Computed values

| Crystal | Space group | Functional | Remark | Result | experiment |
|---|---|---|---|---|---|
| Zn2P2S6 | C2/m | BEEF-vdW | - | theoretical band gap 1.97 eV | band gap = 3.5 eV |
| tetragonal TbPO4 | - | RPBE | without LO-TO splitting | top optical phonon 988 cm-1 | highest zone-centre phonon = 1048 cm⁻¹ (295 K, micro-Raman) |
| orthorhombic BaH2 | - | GGA-PBEsol | - | energy of formation -0.56 eV/atom | formation enthalpy = -40.8 kcal/mol (298 K) |
| ordered scheelite-type Mo2FeBi3O12 | - | DFT-LDA | - | static permittivity 25.4 | - |
| TlSe-type InTlSe2 | - | rVV10 | - | isotropic shear modulus 13.4 GPa; isotropic Young's modulus 35.0 GPa; isotropic Poisson's ratio 0.302; elastic constant C11 44.1 GPa; elastic constant C12 19.2 GPa; elastic constant C13 17.6 GPa | C11 = 42.11 GPa (single crystal, ultrasonic pulse-echo overlap), C12 = 12.59 GPa (single crystal, ultrasonic pulse-echo overlap), C13 = 8.93 GPa (single crystal, ultrasonic pulse-echo overlap) |
| CsSCN | Pnma | revTPSS | from a calculation that gave no moduli | elastic constant C11 15.4 GPa; elastic constant C12 2.9 GPa; elastic constant C13 9.3 GPa; elastic constant C33 19.1 GPa; elastic constant C44 0.3 GPa; elastic constant C66 1.7 GPa | - |
| Eu3Sb4S9 | Pnma | DFT-LDA | - | lattice constant a 15.799 Å; lattice constant b 3.927 Å; lattice constant c 23.000 Å | a = 16.495, b = 4.031, c = 23.843 Å (diffraction, on the paper's own axes) |
| cubic BaF2 | Fm-3m | r²SCAN | - | highest phonon at Γ with LO-TO splitting 340 cm⁻¹; LO phonon at Γ 340 cm⁻¹ | zone-centre LO phonon = 328 cm⁻¹ |